Simulation summary

compound	space group	case	expt.	method	cell volume per atom [A^3/atom]
LaSc$_{2}$AlN$_{4}$ (lanthanum scandium aluminum nitride)	I$\bar{4}$m2	-	-	r²SCAN	13
BaFCl	F$\bar{4}$3m	-	BaFCl (P4/nmm): volume = 23.25 Å³/atom (diffraction)	PET-OMat-S (machine-learned potential)	28
Pd$_{5}$InAs (palladium indium arsenide)	P4/mmm	-	-	MACE-MPA-0 (machine-learned potential)	17
Mo$_{3}$Sb$_{2}$ (molybdenum antimonide)	R$\bar{3}$m	6 GPa	-	revTPSS	18